Computed values

In2AlO4 in P-1 by r2SCAN → cell volume per atom 12.6 Å³ per atom
SrMo2O6 in Pbcn by r2SCAN → cell volume per atom 13.0 Å³ per atom
BeGeW2Te6 in P312 by r2SCAN+rVV10 → cell volume per atom 26.9 Å³ per atom
Sr3O2(SO4) in P-1 by r2SCAN → cell volume per atom 14.8 Å³ per atom
Ti2Mo3Al5 in P21/m by r2SCAN → cell volume per atom 15.3 Å³ per atom
monoclinic CuO in C2/c by r2SCAN+U → cell volume per atom 10.7 Å³ per atom [measured: volume = 9.85 Å³/atom (diffraction)]
Co3In in P4/nmm by r2SCAN → cell volume per atom 14.8 Å³ per atom
LiAg3Hg2Ge2Te8 in P-4 by r2SCAN+rVV10 → cell volume per atom 31.4 Å³ per atom
Ca3Ag4Au3 in I4/mmm by r2SCAN → cell volume per atom 23.6 Å³ per atom
Mn2CoBe in P42/mnm by r2SCAN → cell volume per atom 11.4 Å³ per atom
ScZr3N5 in R3, NSP calculation by r2SCAN → cell volume per atom 11.5 Å³ per atom
Ca2SBr2 in Pnma by r2SCAN+rVV10 → cell volume per atom 25.6 Å³ per atom
Mg2Ge2Te3 in R-3m by optB86b-vdW → cell volume per atom 27.9 Å³ per atom
NiFe3O5F in P21 by r2SCAN+U → cell volume per atom 10.2 Å³ per atom
SrTeF6 in Fdd2 by r2SCAN → cell volume per atom 16.6 Å³ per atom
HfAl3Si in Pbcm by r2SCAN → cell volume per atom 16.9 Å³ per atom
Co3Ir4Sb in P4/mmm by r2SCAN → cell volume per atom 13.8 Å³ per atom
Ga7B3 in P21/m by r2SCAN → cell volume per atom 16.4 Å³ per atom
CuFeO(OH)2F in P-1 by r2SCAN+U+rVV10 → cell volume per atom 8.8 Å³ per atom
GeNb2O5 in P-1 by r2SCAN → cell volume per atom 15.1 Å³ per atom
FePdSb4 in P2/m by r2SCAN+rVV10 → cell volume per atom 21.6 Å³ per atom
Mn2Co3Ga in P63/mmc by r2SCAN → cell volume per atom 12.8 Å³ per atom
ScW2Re2C4 in P-3m1 by r2SCAN → cell volume per atom 11.0 Å³ per atom
Al3CO2 in Imm2 by r2SCAN+rVV10 → cell volume per atom 12.3 Å³ per atom
MnGe in P63/mmc by r2SCAN → cell volume per atom 16.3 Å³ per atom
Co3Pd in P63/mmc by r2SCAN → cell volume per atom 11.9 Å³ per atom
GeTaN3 in Pnma by r2SCAN → cell volume per atom 12.3 Å³ per atom
CaLa3Mg5 in P-3m1 by r2SCAN → cell volume per atom 30.4 Å³ per atom
NbMoO2 in P21/c by r2SCAN → cell volume per atom 12.7 Å³ per atom
P2O5 in C2/c by r2SCAN → cell volume per atom 12.6 Å³ per atom [measured: P2O5 (Pnma): volume = 11.50 Å³/atom (233 K, diffraction)]
Rb8Ba6Lu6SnTe7O42 in R-3 by r2SCAN → cell volume per atom 14.1 Å³ per atom
Ca2TiSe4 in P21 by r2SCAN → cell volume per atom 26.5 Å³ per atom